Simulation summary

| Compound | Space group | Method | Result | experimental value |
|---|---|---|---|---|
| IKO6Pb | P312, no. 149 | r²SCAN | density 5.15 g/cm3; energy above the convex hull of competing phases 26 meV/atom; atomisation energy per atom 3.29 eV per atom | - |
| F6SiV | P-31c, no. 163 | r²SCAN+U | formation energy -3.29 eV per atom | - |
| aluminum phosphate | Cc, no. 9 | PBE | average volume per atom 16.2 A^3/atom | AlPO4 (P3121): volume = 12.86 Å³/atom (diffraction) |
| CaH4Na2 | Cmmm, no. 65 | r²SCAN | average volume per atom 14.5 A^3/atom | - |
| Cr2KO4 | P2_1/m, no. 11 | r²SCAN+rVV10 | average volume per atom 13.0 A^3/atom | - |
| lutetium oxybromide | Pmmn, no. 59 | r²SCAN+rVV10 | computed direct band gap 4.98 eV | - |
| Co2IO6 | P312, no. 149 | r²SCAN | density 6.07 g/cm3; energy above the convex hull of competing phases 39 meV/atom; atomisation energy per atom 3.88 eV per atom | - |
| CoCuF6Na2 | P2_1/c, no. 14 | r²SCAN | computed direct band gap 0.66 eV | - |
| O3Rb2Sn2 | R-3m, no. 166 | G0W0 with the Wannier-Mott model (from r²SCAN) | lowest direct excitonic transition energy from G₀W₀ and the Bethe–Salpeter equation 2.44 eV | - |
| Ca5SiSb2 | P-3m1 | r²SCAN+rVV10 | net spin moment 0.00 Bohr magnetons per atom | - |
| Pd4Pt2Sr3Zn6 | I4/mmm, no. 139 | r²SCAN+rVV10 | average volume per atom 19.1 A^3/atom | - |
| CrNaTe | P4/nmm, no. 129 | r²SCAN+rVV10 | net spin moment 0.00 Bohr magnetons per atom | - |